When rhombohedral WCu₅ (space group R32, no. 155) is calculated with r2SCAN, the volume is 12 Å³/atom. We ran SevenNet-l3i5+D3(BJ) (machine-learned potential) on monoclinic Ba₂HgO₂Br₂ (space group C2/m, no. 12) (+1.2% axial strain in the [001] direction) and found that its energy relative to the unstrained cell is 0.468 meV/atom and its uniaxial stress, positive in tension is 0.467 GPa. When Zn2SnSiAs4 (space group I-42m) (-0.8% biaxial strain in the (001) plane) is calculated with mBJ, the computed band gap is 0.7 eV. When monoclinic LaAlSeS (space group Pm, no. 6) (+0.8% equibiaxial strain in (001)) is calculated with PBEsol, the volume is 23 Å³/atom. We ran PBEsol on tetragonal ScPSe (space group I4/mmm, no. 139) and found that its density is 4.894 g/cm³, its mean distance to the nearest neighbour is 2.627 Å, its lattice constant a is 3.560 Å, its lattice constant c is 16.59 Å and its mean distance from the P site to its 4 nearest neighbours is 2.517 Å. We ran HSE06 on trigonal BaLaNi₂P₂ (space group P3̄m1, no. 164) (fixed BaLaNi₂As₂ cell) (remark: without LO-TO splitting) and found that its highest zone-center phonon is 228 cm-1. We ran vdW-DF3-opt2 on trigonal HfPt₂Se₅Te (space group P3m1, no. 156) and found that its volume is 23 Å³/atom. When cubic Hf₃TiRh₄Bi₄ (space group P4̄3m, no. 215) is calculated with rSCAN, the computed band gap is 0.8 eV. We ran optB88-vdW on rhombohedral HfTeH₂ (space group R3m, no. 160) and found that its formation energy is -0.5 eV/atom. When trigonal GaB₂P₂Sb (space group P3m1, no. 156) is calculated with HSE06, the transverse speed of sound in a polycrystal is 4.378 km/s and the elastic Debye temperature is 563.9 K. When rhombohedral CdMg₃S₃Se (space group R3m, no. 160) is calculated with r2SCAN+D3(BJ)-ATM, the mean electronic relative permittivity is 4.261, the long-wavelength refractive index (mean over directions) is 2.064 and the birefringence (extraordinary less ordinary index) is -0.011. We ran r2SCAN on monoclinic InGa₂PSb₂ (space group Cm, no. 8) (remark: without LO-TO splitting) and found that its highest zone-center phonon is 341 cm-1. We ran PBEsol on FeB2 (space group Pnma) and found that its lowest optical phonon at the zone centre (negative if imaginary) is 251.4 cm⁻¹, its mean lattice thermal conductivity at 300 K is 53.43 W/(m K) and its mean lattice thermal conductivity at 300 K with a single isotope of each element is 55.82 W/(m K). When tetragonal AgIr₇ (space group P4/mmm, no. 123) (-1.5% equibiaxial strain in (110)) is calculated with GFN1-xTB (tight binding) (remark: without LO-TO splitting), the highest zone-center phonon is 176 cm-1. When orthorhombic ZnGeN2 (space group Pna21) is calculated with r2SCAN, the lattice constant a is 5.447 Å, the lattice constant b is 6.425 Å, the lattice constant c is 5.188 Å, the density is 6.074 g/cm³, the mean distance to the nearest neighbour is 1.898 Å and the shortest distance from Ge to its first shell of neighbours is 1.852 Å. When it is measured, a = 5.467, b = 6.446, c = 5.191 Å (powder XRD, on the paper's own axes). When tetragonal BaZnGa₂Ge (space group I4̄m2, no. 119) is calculated with PBEsol, the elastic constant C33 is 93.76 GPa, the elastic constant C44 is 32.68 GPa, the Drude plasma energy (mean over directions) is 4.096 eV, the Drude plasma energy (in the basal plane) is 4.552 eV, the Drude plasma energy (along c) is 2.979 eV and the resistivity times mean free path, ρλ (mean over directions) is 19.82 10⁻¹⁶ Ω m². We ran r2SCAN on rhombohedral InGa₅AlP₇ (space group R3m, no. 160) and found that its lowest optical phonon at the zone centre (negative if imaginary) is 41.35 cm⁻¹. When 9R-barium ruthenium trioxide (space group R3̄m, no. 166) (-2.4% axial strain in the [112̄0] direction) is calculated with r2SCAN, the volume is 14 Å³/atom. Experimentally, unstrained BaRuO3 (R-3m) has a volume of 13.78 Å³/atom (diffraction). When tetragonal SrZrPt₂ (space group P4/mmm, no. 123) is calculated with PBEsol, the bulk modulus is 98 GPa. When tetragonal Ag₂ZnGeTe₄ (space group I4̄, no. 82) ([100], [001] shear strain component = +3.6%) is calculated with MACE-MPA-0 (machine-learned potential), the energy relative to the unstrained cell is 2.287 meV/atom and the shear stress is 0.639 GPa. We ran HSE06+BSE on YO2 (space group Immm) and found that its binding energy of the lowest direct exciton is 2.166 eV and its refractive index at 589 nm with excitons is 1.999. We ran PBEsol on orthorhombic Hf₃VCN₃ (space group Pmmm, no. 47) (fixed Hf₃TiCN₃ cell) (remark: doubtful) and found that its density of states within about 0.2 eV of the Fermi level is 0.407 states/eV per atom and its largest spin moment on one atom is 1.427 μB. We ran r2SCAN on La3Fe2RuCo6 (space group C2/m) and found that its volume is 19 Å³/atom. We ran r2SCAN-L on cubic MgScCu₂ (space group Fm3̄m, no. 225) and found that its formation energy is -0.2 eV/atom.